Compound & Symmetry & Theory & Mean atomic volume [Å3/atom] & expt. \\
\hline
Ni$_{2}$TiSn intermetallic & Fm$\bar{3}$m & vdW-DF2 & 15.4 & volume = 14.11 Å³/atom (diffraction) \\
cerium nickel carbide CeNiC$_{2}$ & Amm2 & revPBE+D3 & 12.6 & - \\
cubic uranous oxide & - & RPBE & 13.6 & volume = 13.63 Å³/atom (diffraction) \\
antifluorite Li2S & Fm-3m & MS2 & 15.0 & volume = 15.62 Å³/atom (diffraction) \\